At the PET-OMat-S (machine-learned potential) level, Cr1 N7 Ti5 Zr1 [R3m] shows a volume of 10 A^3/atom.

At the DFT (PBEsol) level, Cd2 Mg1 S3 [Cc] shows a volume of 24 A^3/atom.

At the DFT (PBEsol) level, Ag6 As2 Sr1 [P4/mmm] shows a volume of 19 A^3/atom.

According to DFT (r2SCAN), Cl4 Li1 Lu1 [I4_1/a] (+1.2% isotropic strain within the (100) plane) has a volume of 22 A^3/atom.

At the DFT (r2SCAN) level, Co2 Ge2 La1 Zr1 [P-3m1] shows a volume of 18 A^3/atom.

At the DFT (PBEsol) level, Ba3 Fe2 O5 [Immm] shows a volume of 16 A^3/atom.

At the PET-OMat-S+D3(BJ) (machine-learned potential) level, C14H10 [P21] shows a volume of 10 A^3/atom. Experimentally, it has a volume of 10.09 Å³/atom (diffraction).

At the DFT (PBEsol) level, vacancy-ordered double perovskite Cs2TeBr6 [Fm-3m] (+1.5% uniaxial strain along [001]) shows a volume of 36 A^3/atom. As measured, unstrained Cs2TeBr6 (Fm-3m) has a volume of 35.85 Å³/atom (diffraction).

At the PET-OMat-S (machine-learned potential) level, SnPtS4 [Pma2] shows a volume of 23 A^3/atom.

According to r2SCAN+rVV10, AuAg2SnBi [P3m1] has a volume of 24 A^3/atom.

At the DFT (LDA) level, Mo1 P2 [C2/m] (uniaxially strained by +1.2% along [001]) shows a volume of 14 A^3/atom.

At the PET-MAD-S 1.6 (machine-learned potential) level, In3Bi6SbAs2 [C2/m] shows a volume of 30 A^3/atom.

According to Stillinger-Weber (force field), Cd1 Hg3 S4 [R3m] (uniaxially strained by +2.4% along [1-100]) has a volume of 25 A^3/atom.

According to PET-MAD-S 1.6+D3(BJ) (machine-learned potential), C4 F6 [R-3m] (external pressure of 6 GPa) has a volume of 10 A^3/atom.

At the DFT (PBEsol) level, TaW5Mo4 [P4/mmm] shows a volume of 16 A^3/atom.

At the DFT (r2SCAN) level, GdCuOSe [P4/nmm] shows a volume of 17 A^3/atom.

According to DFT (PBEsol), Mo1 Rh6 Sn1 [P4/mmm] (-1% isotropic strain within the (001) plane) has a volume of 14 A^3/atom.

At the MACE-MPA-0 (machine-learned potential) level, VW2Si6 [Immm] shows a volume of 13 A^3/atom.

According to DFT (r2SCAN), CuAu-type InGaAs2 has a volume of 26 A^3/atom.

According to r2SCAN+D4, K3Na2AuO2Te [P-4m2] (+1% biaxial strain in the (001) plane) has a volume of 27 A^3/atom.

According to PET-OMAD-S (machine-learned potential), Al1 As2 Ga2 Sb1 [P3m1] has a volume of 25 A^3/atom.

According to DFT (PBEsol), Ag1 Sc1 Zn4 [P6_3mc] has a volume of 15 A^3/atom.

According to hybrid DFT (HSE06), Ta2 W5 [R-3m] has a volume of 16 A^3/atom.

At the PET-OMat-S (machine-learned potential) level, MnFe4Al3 [P4/mmm] (+1% uniaxial strain along [001]) shows a volume of 12 A^3/atom.

According to MACE-MPA-0 (machine-learned potential), In1 Sb1 Te2 [C2/m] (external pressure of 2 GPa) has a volume of 35 A^3/atom.

At the DFT (r2SCAN) level, Cu1 Eu1 F1 S1 [P4/nmm] (uniaxially strained by -1% along [001]) shows a volume of 16 A^3/atom. In the lab, unstrained Cu1 Eu1 F1 S1 (P4/nmm) shows a volume of 16.85 Å³/atom (diffraction).

At the MACE-MPA-0 (machine-learned potential) level, Ge2 Ni1 Pd2 Si1 [P-4m2] shows a volume of 15 A^3/atom.

At the DFT (r2SCAN) level, Mn1 S1 [P6_3/mmc] (remark: not the ground state; doubtful) shows a volume of 18 A^3/atom. When Mn1 S1 (F-43m) is measured, the volume is 21.95 Å³/atom (diffraction).

At the hybrid DFT (HSE06) level, Ge3 Si5 Y4 [C2] shows a volume of 20 A^3/atom.

According to DFT (PBEsol), Pd6 Si1 [P4/mmm] has a volume of 15 A^3/atom.

At the rVV10 level, In1 Se1 [C2/m] (uniaxially strained by -2% along [100]) (remark: doubtful: it relaxed to a cell whose proportions differ from the given one's by over 8%) shows a volume of 28 A^3/atom.

At the DFT (PBEsol) level, In1 Ni1 Pd4 [Cmmm] (external pressure of 6 GPa) shows a volume of 14 A^3/atom.